DFT results

| crystal | space group | case | observed | theory | remark | result |
|---|---|---|---|---|---|---|
| Li2USe3 | C2/m | - | - | HSE06 | doubtful: it includes the strain energy of another functional's geometry | formation energy -1.55 eV per atom |
| MgHgZn4Te6 | P3m1 | - | - | GLLB-SC | - | hole mass (harmonic mean over directions) 0.265 m_e |
| MnHfSb2 | P-3m1 | - | - | HSE12 | without LO-TO splitting | highest zone-center phonon frequency 184 cm⁻¹ |
| Sb2S3 (antimony sulfide) | - | 2D sheet, +0.8% uniaxial strain along the shortest lattice vector | - | r2SCAN | - | theoretical band gap 1.54 eV |
| Nb4CoPt3Al4 | Pm | - | - | PBEsol | - | formation energy -0.57 eV per atom |
| Cd2SnGeP4 | Ama2 | - | - | PBEsol | - | volume 23.9 Å³ per atom |
| Hf6N6TeS2 | P-31m | - | - | r2SCAN | - | theoretical smallest direct gap 0.912 eV |
| Ag8In3Bi | R3m | - | - | HSE06 | - | formation energy 0.01 eV per atom |
| Sc4Pd3In | R-3m | - | - | PBEsol | - | formation energy -0.78 eV per atom |
| LuNiSi | I41md | - | - | MACE-MPA-0 (machine-learned potential) | - | volume 17.3 Å³ per atom |
| rock-salt gallium(II) telluride | Fm-3m | at a pressure of 2 GPa | GaTe (C2/m) at ambient pressure: band gap = 1.69 eV (298 K) | HSE06 | - | theoretical band gap 0.00 eV |
| cubic BaFeO3 | Pm-3m | - | a = 3.97 Å (cubic perovskite, powder); BaFeO3 (perovskite type): density = 6.303 g/cm³ (X-ray cell volume) | r2SCAN | - | lattice constant a 3.941 Å; density 6.542 g/cm³; mean distance to the nearest neighbour 2.134 Å; shortest distance from O to its first shell of neighbours 1.971 Å; longest distance from O to its first shell of neighbours 1.971 Å |